DFT results

Formula; Symmetry; lab value; Theory; Remark; E_f [eV per atom]
LaCoIn₅; P4/mmm; -; MS1; -; -0.34
ZrZnBi; I4/mmm; -; hybrid DFT (HSE06); -; -0.33
Ti₃Li; P4/mmm; -; RPA@r²SCAN; -; 0.18
TiRu₃B; Pm3̄m; -; r²SCAN+rVV10; -; -0.32
NbMo₃Pd₈; C2/m; -; hybrid DFT (HSE06); -; -0.23
CuGePTe; R3m; -; DFT (r2SCAN); -; -0.03
MnSb2O6; P-31m; -; rMS-RPBEl; -; -1.33
Ca4Au2BiP; P2/m; -; PET-OMat-S (machine-learned potential); -; -0.87
TaAu₂; I4/mmm; -; hybrid DFT (HSE06); doubtful: it includes the strain energy of another functional's geometry; 0.06
Rb₂NaInI₄; P2/m; -; DFT (PBEsol); -; -1.30
SrMgZn2; R3m; -; optB86b-vdW; doubtful: it includes the strain energy of another functional's geometry; -0.16
copper aluminum sulfide; P4₂/m; -; PET-OMAD-S (machine-learned potential); -; -0.67
LiAgO2; C2/c; -; DFT (PBEsol); -; -0.76
Ag₃Sb; Pmmn; formation enthalpy 0.841 kJ/mol (extrapolated from 350–500 K, at 298 K, by a solid-state galvanic cell); hybrid DFT (HSE06); -; -0.02
TiRh₂Sn; I4/mmm; -; hybrid DFT (HSE06); doubtful: it includes the strain energy of another functional's geometry; -0.98
ordered In₀.₃₇₅Ga₀.₆₂₅P; P3m1; -; DFT (PBEsol); -; -0.29
YRu₆P₄; P6̄m2; -; LAK; -; -0.80
ordered Cd₀.₆Zn₀.₄S₀.₆Se₀.₄; R3m; -; r²SCAN+D3(BJ)-ATM; doubtful: it includes the strain energy of another functional's geometry; -0.85
In₄Ga₃Sb₇; R3m; -; PET-OMAD-S (machine-learned potential); -; -0.08
La₂CaTiO₆; R3̄; -; hybrid DFT (HSE06); -; -3.44
CuAu₂BiIn; P3m1; -; DFT (r2SCAN); -; 0.01
ordered Mg₀.₃₇₅Zn₀.₆₂₅O; P3m1; -; SOGGA; -; -1.87
YScAsTe; R3m; -; hybrid DFT (HSE06); -; -1.61
RbVOBr₂Cl₂; C2; -; WC; doubtful: it includes the strain energy of another functional's geometry; -1.54